Simulation summary

Formula & Space group & System & Theory & Remark & Result & expt. \\
\hline
LaNi2Si2 & I4/mmm & (100) surface, 4.1 Å film & GGA-PBEsol & - & nearest-neighbor distance averaged over all atoms 2.373 angstrom; film thickness (nucleus to nucleus) 2.298 angstrom; shortest nearest-neighbor distance 2.294 angstrom & - \\
ω-Ti(11$\bar{2}$0) surface & - & t$_{film}$ = 6.9 Å & r²SCAN & - & work function 4.44 eV & Ti (hcp, P63/mmc): work function = 4.17 eV (298.15 K) \\
CoCuSi$_{2}$ & Pmc2$_{1}$ & - & SevenNet-0 (machine-learned potential) & doubtful: it relaxed to a cell whose proportions differ from the given one's by over 8% & ΔE$_{f}$ -0.31 eV/atom & - \\
trigonal TiInAlMgN4 & No. 156 & - & rSCAN & doubtful: it includes the strain energy of another functional's geometry & mixing energy relative to MgIn$_{2}$TiN$_{4}$ and MgAl$_{2}$TiN$_{4}$ in the P$\bar{6}$m2 structure 26.49 meV per atom & - \\
Ge$_{2}$Si$_{3}$Sn$_{5}$ & R3m & point defect Tl$_{\mathrm{Sn}}$ (site 2 of 5), 20% Tl-doped & GGA-PBEsol & - & density of states within about 0.4 eV of the Fermi energy 0.371 states/eV per atom & - \\
AgMn$_{2}$Ni(110) surface & P4/mmm & t$_{film}$ = 8.1 Å & GGA-PBE & - & largest local magnetic moment (spin contribution) 3.757 μB & - \\
cubic K$_{3}$Sb(110) surface & Fm$\bar{3}$m & t$_{film}$ = 17.4 Å & PBEsol+D3(BJ) & doubtful: it includes the strain energy of another functional's geometry & E$_{surf}$ 0.47 J/m2 & - \\
AsGePZn(11$\bar{2}$0) surface & R3m & t$_{film}$ = 7.8 Å & GGA-PBEsol & - & calculated direct gap E$_{g}$,dir 0.696 eV & - \\
MoSi$_{6}$W$_{2}$(100) surface & C2/m & t$_{film}$ = 3.9 Å & r²SCAN & - & E$_{surf}$ 2.37 J/m2 & - \\
GaAlN2 & P3m1 & (11-20) surface, 4.7 Å film & GGA-PBEsol & - & nearest-neighbor distance averaged over all atoms 1.844 angstrom; film thickness (nucleus to nucleus) 3.243 angstrom; shortest nearest-neighbor distance 1.802 angstrom & - \\
Ge$_{3}$O$_{8}$Sn & Immm & - & GGA-PBEsol & - & density ρ 6.337 g/cm^3; nearest-neighbor distance averaged over all atoms 1.909 angstrom; lattice parameter a 5.949 angstrom; length of lattice vector b 6.353 angstrom; c-axis length 6.442 angstrom; mean Sn–neighbor distance (6 nearest neighbors) 2.024 angstrom & - \\
LaP$_{2}$Ru$_{2}$ & I4/mmm & - & GGA-PBE & - & lattice parameter a 4.050 angstrom; c-axis length 10.88 angstrom; density ρ 7.504 g/cm^3; nearest-neighbor distance averaged over all atoms 2.522 angstrom; shortest nearest-neighbor distance 2.338 angstrom & a = 4.025, c = 10.662 Å (ThCr2Si2-type tetragonal, powder X-ray diffraction) \\
Ru2PSb & Pmn21 & neutral P interstitial, 32-atom cell, from the pure elements & GGA-PBEsol & doubtful: it includes the strain energy of another functional's geometry & formation enthalpy 1.36 eV & - \\
2H-SnS2 & P-3m1 & sheet, 2 layers & PBE+D3(BJ) & - & nearest-neighbor distance averaged over all atoms 2.584 angstrom; vertical distance between the top and bottom atoms 8.790 angstrom; average spacing between neighboring layers 5.825 angstrom & - \\
Au$_{2}$Cu$_{2}$InSn(100) surface & I4mm & t$_{film}$ = 8.0 Å & GGA-PBEsol & - & work function 4.61 eV & - \\
AuCoIn$_{4}$ & R$\bar{3}$m & - & MACE-MPA-0 (machine-learned potential) & - & volume per atom 22.1 Å^3/atom & - \\
Cr$_{2}$Hf$_{5}$N$_{8}$Ti & I4/mmm & - & SCAN & - & calculated bandgap 0.00 eV & - \\
AlBi2ScO6 & R3, No. 146 & neutral Sc_Bi defect (site 2 of 2), 30-atom cell, from the pure elements & MACE-MPA-0 (machine-learned potential) & - & formation enthalpy -4.90 eV & - \\
SSeZn$_{2}$(10$\bar{1}$0) surface & P6$_{3}$mc & t$_{film}$ = 16.8 Å & PET-OMat-S (machine-learned potential) & - & E$_{surf}$ 0.40 J/m2 & - \\
BaO$_{9}$SnSr$_{2}$Zr$_{2}$ & Cmmm & - & r²SCAN & doubtful: the cell and its end members may not have kept one structure & mixing energy relative to Ba$_{3}$Zr$_{2}$SnO$_{9}$ and Sr$_{3}$Zr$_{2}$SnO$_{9}$ in the Cmmm structure 1.618 meV per atom & - \\
low-temperature Ni$_{3}$Sn$_{2}$(100) surface & - & t$_{film}$ = 3.5 Å & GGA-PBEsol & - & E$_{surf}$ 1.50 J/m2 & - \\
HfO$_{4}$Ti(100) surface & P2$_{1}$ & t$_{film}$ = 4.9 Å & GGA-PBE & - & ionisation energy 7.37 eV & - \\
C$_{2}$PbSi & P$\bar{4}$m2 & point defect Al$_{\mathrm{Pb}}$, 1 in every 8 substituted & GGA-PBE & doubtful: it includes the strain energy of another functional's geometry & substitution energy -2.69 eV & - \\
AlInO$_{3}$ & C2/m & - & MACE-MPA-0 (machine-learned potential) & without LO-TO splitting & highest-frequency Γ mode without LO–TO splitting 752 1/cm & - \\
Ag$_{2}$Ru(111) surface & Fm$\bar{3}$m & t$_{film}$ = 3.6 Å & GGA-PBE & - & magnetization M 0.67 Bohr magnetons per atom & - \\
cubic BaO$_{3}$Sn & Pm$\bar{3}$m & - & rigid-ion Morse (force field) & - & polycrystalline longitudinal sound velocity 6.207 km/s; v$_{t}$ (polycrystal) 3.581 km/s; θ$_{D}$^el 490.7 K & longitudinal speed of sound = 6373 m/s, or 6.373 km/s (ceramic, 95% dense, ultrasonic pulse-echo), transverse speed of sound = 3333 m/s (cubic, single crystal, 298 K), Debye temperature = 497 K (cubic, single crystal, calorimetric, undoped, flux-grown, specific heat) \\
AlIn$_{3}$P$_{4}$(11$\bar{2}$0) surface & P3m1 & t$_{film}$ = 6.1 Å & GGA-PBEsol & - & E$_{surf}$ 0.70 J/m2 & - \\
CN$_{2}$Zr$_{3}$ & P$\bar{3}$m1 & - & PET-OMAD-S (machine-learned potential) & - & Voigt–Reuss–Hill shear modulus 144.3 GPa; polycrystalline Young's modulus (Hill) 357.9 GPa; C11 413.0 GPa; C12 127.3 GPa; C13 150.4 GPa; C33 380.8 GPa & - \\
InN$_{2}$Y(110) surface & P4/mmm & t$_{film}$ = 7.2 Å & PW91 & doubtful & density of states within about 0.2 eV of the Fermi energy 0.077 states/eV per atom & - \\
AsGa & - & (110)-oriented film, approximately 8 Å thick, with Sb on the outermost As sites & GGA-PBE & - & ionisation energy 4.29 eV & - \\
Fe$_{5}$Ni$_{4}$Pt & P4/mmm & - & PET-OMat-S (machine-learned potential) & - & incompressibility 118 GPa & - \\
Ge$_{2}$O$_{8}$SiSn & P$\bar{1}$ & - & MACE-MPA-0+D3(BJ) (machine-learned potential) & - & ΔE$_{f}$ -1.97 eV/atom & - \\